First-principles data

RuCoNi2Si8 [No. 123]; PET-OMat-S (machine-learned potential); volume per atom: 13.7 Å^3/atom
SnGeO4 [Pmmm]; MACE-MPA-0+D3(BJ) (machine-learned potential); volume per atom: 11.1 Å^3/atom
Ti2MoAl [No. 131]; HSE06; volume per atom: 15.8 Å^3/atom
chalcopyrite ZnSnAs2 [No. 122]; PBEsol; volume per atom: 25.0 Å^3/atom [lab value: volume 25.04 Å³/atom (diffraction)]
YNiC2 [No. 38]; r2SCAN; volume per atom: 12.1 Å^3/atom
delafossite PdCoO2, +0.8% (10-10) biaxial strain; PET-OMat-S (machine-learned potential); volume per atom: 10.6 Å^3/atom
Cu4Zn2SiGeS8 [Pm]; HSE06; volume per atom: 18.6 Å^3/atom
RbReCl6 [R-3]; PBEsol; volume per atom: 26.2 Å^3/atom